Computed values

[PBEsol] spinel cobalt ferrite, at 1.5 GPa (remark: doubtful): volume per atom = 9.1 Å³/atom
[SevenNet-l3i5 (machine-learned potential)] Al4CuPtCa2 (space group Amm2) (remark: without LO-TO splitting): top zone-centre optical mode = 295 cm-1
[r²SCAN] nickel(II) titanate (NiTiO3) (space group R32), R32 order with 12% unlike pairs: volume per atom = 10.2 Å³/atom [observed: NiTiO3 (R-3): volume 10.08 Å³/atom (diffraction)]
[SevenNet-l3i5+D3(BJ) (machine-learned potential)] Al3In2P5 (space group R3m): volume per atom = 22.1 Å³/atom
[PBEsol+DMFT] VSn2SSe5 (space group P3m1): calculated bandgap = 0.00 eV
[r²SCAN] Ag2BeGeS4 (space group I-42m): volumetric mass density = 4.479 g/cc, mean nearest-neighbour distance = 2.257 Å, lattice parameter along the a axis = 5.066 Å, unit-cell edge length c = 12.29 Å, avg. NN distance at the Ge site (4 neighbors) = 2.244 Å
[PET-OMAD-S (machine-learned potential)] BaMgGa4 (space group P6/mmm) (remark: without LO-TO splitting): top zone-centre optical mode = 189 cm-1
[WC] HgWO4 (space group I41/a) (remark: doubtful: it includes the strain energy of another functional's geometry): formation enthalpy = -1.66 eV/atom [observed: HgWO4 (C2/c): formation enthalpy -937 kJ/mol (298 K)]
[HSE06+D3(BJ)] NbW2S5Te (space group P3m1): bulk elastic modulus = 74 GPa
[rVV10] TaSn2Se6 (space group C2/m): D(E) averaged from about 0.2 eV below to about 0.2 eV above E_F = 0.269 states/eV per atom
[LDA] NiPt2RuMo4 (space group Amm2): D(E) averaged from about 0.2 eV below to about 0.2 eV above E_F = 0.999 states/eV per atom
[PBEsol] NbBiSr2O6 (space group C2/m): avg. NN distance at the Sr site (5 neighbors) = 2.541 Å
[WC] Al2Co3Fe (space group P4/mmm), +1% uniaxial strain along [001], other dimensions held: magnetic moment = 0.85 μB/atom
[HSE06] GaAl2In3N5As (space group Cm), -1.5% uniaxial strain along [010]: D(E) averaged from about 0.4 eV below to about 0.4 eV above E_F = 0.052 states/eV per atom
[r²SCAN] AlIrCoTi (space group P4222), on the lattice of TiCoNiAl: v_t (polycrystal) = 3.386 km/s, Θ_D (elastic) = 487.7 K
[TASK] rock-salt ZnTe (space group Fm-3m): D(E) averaged from about 0.2 eV below to about 0.2 eV above E_F = 0.367 states/eV per atom, average v_F = 6.063 10⁵ m/s
[r²SCAN] bismuth niobate (BiNbO4) (space group Cmc21), -2% uniaxial strain along [100] (remark: doubtful): effective mass of electrons = 1.00 m_e
[HSE06] Sc4C3 (space group I-43d), -1.6% biaxial strain in the (110) plane: volumetric mass density = 3.915 g/cc, mean nearest-neighbour distance = 2.233 Å, shortest Sc–neighbor distance in the first coordination shell = 2.232 Å, longest Sc bond length in the first coordination shell = 2.256 Å, ε_⊥ (normal to the (110) plane) = 1.124 %
[rVV10] V2WTaS8 (space group P3m1): wavenumber of the lowest-lying optical phonon at the Brillouin zone centre (negative if imaginary) = 16.13 cm-1
[HSE12s] C4OS5 (space group Pc), at 2 GPa: calculated smallest valence-to-conduction band gap at the same k-point = 2.222 eV, hole conductivity effective mass (directional harmonic mean) = 1.434 m_e
[PBEsol] Ni8In4Co (space group C2/m): volumetric mass density = 9.595 g/cc, mean nearest-neighbour distance = 2.559 Å, lattice parameter along the a axis = 8.273 Å, b = 3.775 Å, unit-cell edge length c = 10.97 Å, β angle of the conventional unit cell = 93.43 deg
[HSE06+D3] LiH3O2 (space group C2/m), +1.5% biaxial strain in the (001) plane, other dimensions held: calculated smallest valence-to-conduction band gap at the same k-point = 6.922 eV, E_strain = 0.533 meV per atom, average in-plane normal stress (+ tensile, − compressive) = 1.506 GPa
[PET-MAD-S 1.6 (machine-learned potential)] GaAuTe2 (space group I4/mcm) (remark: doubtful: it relaxed to a cell whose proportions differ from the given one's by over 8%; without LO-TO splitting): top zone-centre optical mode = 232 cm-1
[PBEsol] Cu3K2RbSb2 (space group R-3m): wavenumber of the lowest-lying optical phonon at the Brillouin zone centre (negative if imaginary) = -38.36 cm-1
[PBEsol] PbZn3Se2Te2 (space group Pmm2): volumetric mass density = 5.912 g/cc, mean nearest-neighbour distance = 2.584 Å, lattice parameter along the a axis = 4.199 Å, b = 4.290 Å, unit-cell edge length c = 12.73 Å, avg. NN distance at the Pb site (4 neighbors) = 3.006 Å
[EAM (force field)] Ni2PtCo3 (space group I41/amd), +2.4% biaxial strain in the (001) plane: E_strain = 5.188 meV per atom, average in-plane normal stress (+ tensile, − compressive) = 2.771 GPa
[LDA] Bi2Cd2Sr (space group P-3m1): volume per atom = 30.4 Å³/atom
[PET-OMat-S (machine-learned potential)] Co3Ru4Mo (space group Cmm2), at 3 GPa: volume per atom = 12.7 Å³/atom
[rVV10] C20H10I8O4 (space group P-1): bulk elastic modulus = 15 GPa
[r²SCAN+rVV10] C8H9NOS (space group P-1) (remark: doubtful): effective mass of electrons = 3.72 m_e
[LDA] WMoB (space group P4/mbm): volume per atom = 11.8 Å³/atom
[PET-OMat-S (machine-learned potential)] TaZr3Si2 (space group P-3m1): wavenumber of the lowest-lying optical phonon at the Brillouin zone centre (negative if imaginary) = 113.1 cm-1